First-principles data

cubic HfZr$_{3}$C$_{4}$ in No. 221, -2% uniaxial strain parallel to [111]
functional: PBEsol
mean atomic volume: 12 Å3/atom

alpha-Zn$_{3}$P$_{2}$, (001) plane strained biaxially by -1%
functional: PBEsol
lattice constant a: 7.902 Å
lattice constant c: 11.33 Å
volumetric mass density: 4.845 g cm⁻³
⟨d$_{NN}$⟩: 2.338 Å
smallest first-neighbour distance of phosphorus: 2.312 Å
longest P–neighbour distance in the first coordination sphere: 2.541 Å
experiment: unstrained Zn3P2 (P42/nmc): density 4.485 g/cm³ (300 K, pycnometry); unstrained Zn3P2 (tetragonal, P42/nmc): a = 8.1, c = 11.45 Å

trigonal RuRh$_{2}$Co$_{3}$ in No. 156
functional: PBE
density of states N(E) averaged over approximately E$_{F}$ ± 0.2 eV: 1.105 states/eV per atom
near-E$_{F}$ spin polarization: -13.59 %
largest atomic spin magnetic moment: 1.778 Bohr magnetons

α-MnSO$_{4}$
functional: PBE+U
net magnetization: 0.8 μB/atom

rhombohedral Rb$_{2}$Ni$_{3}$ZrF$_{12}$ in No. 166
functional: PBE+U
lattice constant a: 7.384 Å
lattice constant c: 19.18 Å

hexagonal V$_{2}$Mn$_{2}$AlB$_{3}$ in No. 194
functional: PBE
mean atomic volume: 11 Å3/atom

cubic LiCaIn$_{2}$ in No. 216
functional: PET-MAD-S 1.6 (machine-learned potential)
mean atomic volume: 24 Å3/atom

orthorhombic NbMo$_{3}$S$_{8}$ in No. 25, (010) plane strained biaxially by +2.4%
functional: GFN1-xTB (tight binding)
remark: doubtful: it relaxed to a cell whose proportions differ from the given one's by over 8%
mean atomic volume: 18 Å3/atom

trigonal HfTiS$_{4}$ in No. 164, (0001) plane strained biaxially by -1%
functional: PBE+D3(BJ)
mean atomic volume: 20 Å3/atom

rhombohedral NaBe$_{2}$BO$_{3}$F$_{2}$ in No. 155
functional: r²SCAN
remark: doubtful: it relaxed to a cell whose proportions differ from the given one's by over 8%
enthalpy of formation: -3.0 eV/atom

tetragonal Mg$_{2}$HgZnS$_{4}$ in No. 99
functional: PBEsol
enthalpy of formation: -0.9 eV/atom

cubic OsCo in No. 221, in the FeCo lattice
functional: PW91
net magnetization: 0.6 μB/atom

tetragonal CoNi$_{2}$Cu in No. 119
functional: PET-OMat-S (machine-learned potential)
mean atomic volume: 11 Å3/atom

trigonal SnGeS$_{4}$ in No. 164
functional: r2SCAN+rVV10
calculated lowest direct bandgap: 1.357 eV

hexagonal PBr$_{3}$ in No. 173
functional: rev-vdW-DF2
calculated band-gap energy: 2.8 eV

tetragonal FePd$_{2}$PtNi$_{4}$ in No. 99, +0.75% uniaxial strain parallel to [001]
functional: MACE-MPA-0 (machine-learned potential)
mean atomic volume: 13 Å3/atom

rhombohedral Cd$_{6}$Se$_{5}$Te in No. 146, +2% uniaxial strain parallel to [0001]
functional: LDA
lattice constant a: 7.407 Å
lattice constant c: 21.54 Å
volumetric mass density: 5.824 g cm⁻³
⟨d$_{NN}$⟩: 2.628 Å
smallest first-neighbour distance of selenium: 2.605 Å
longest Se–neighbour distance in the first coordination sphere: 2.656 Å

CrSi2-type WAl$_{2}$ in No. 180
functional: PBEsol
density of states N(E) averaged over approximately E$_{F}$ ± 0.2 eV: 0.736 states/eV per atom

tetragonal Li$_{4}$CaSe$_{2}$I$_{2}$ in No. 123
functional: PBEsol
electron band mass: 0.62 m0

trigonal HfZrVN$_{3}$ in No. 156
functional: AM05
remark: doubtful
density of states N(E) averaged over approximately E$_{F}$ ± 0.2 eV: 0.489 states/eV per atom

trigonal Ga$_{5}$Al$_{5}$C$_{6}$N$_{2}$ in No. 156
functional: PBEsol
enthalpy of formation: -0.1 eV/atom

trigonal RuCoNiSi$_{6}$ in No. 156, (10-10) plane strained biaxially by +0.5%
functional: PBEsol
lattice constant c: 9.647 Å
volumetric mass density: 5.324 g cm⁻³
⟨d$_{NN}$⟩: 2.313 Å
smallest first-neighbour distance of silicon: 2.263 Å
longest Si–neighbour distance in the first coordination sphere: 2.978 Å
ε$_{⊥}$ (normal to the (10-10) plane): -0.615 %

InGa2N2As in I-4m2
functional: PBE+D3(BJ)
mean atomic volume: 17 Å3/atom

In3AlB2N6 in P31m
functional: PBE
enthalpy of formation: -0.1 eV/atom

trigonal Li$_{3}$Ag$_{3}$PAs in No. 156, +0.5% uniaxial strain parallel to [0001]
functional: PBEsol
average Poisson strain: -0.066 %

orthorhombic ScB$_{2}$N$_{3}$ in No. 36, in the AlB$_{2}$N$_{3}$ lattice
functional: PBEsol
⟨d$_{NN}$⟩: 1.602 Å
average distance from the Sc site to its 4 nearest neighbors: 1.999 Å

Gd2IrZn3 in P63/mmc
functional: PBE+U
lattice constant a: 5.398 Å
lattice constant c: 9.041 Å

orthorhombic La$_{2}$LuAl$_{3}$O$_{9}$ in No. 65
functional: AM05
remark: doubtful: it includes the strain energy of another functional's geometry
enthalpy of formation: -3.4 eV/atom

tetragonal Ga$_{2}$AlAs$_{3}$ in No. 119
functional: GW (G₀W₀@PBEsol)
calculated lowest direct bandgap: 1.683 eV

monoclinic Ge$_{2}$BiSb$_{3}$S$_{8}$ in No. 8
functional: rev-vdW-DF2
mean first-shell distance at the S site: 2.893 Å

orthorhombic TiPtAl$_{2}$ in No. 26
functional: LDA
density of states N(E) averaged over approximately E$_{F}$ ± 0.2 eV: 0.757 states/eV per atom

delta′-NbN in No. 194, relaxed from the NiAs structure type
functional: PET-OMat-S (machine-learned potential)
mean atomic volume: 11 Å3/atom
experiment: volume 10.55 Å³/atom (diffraction)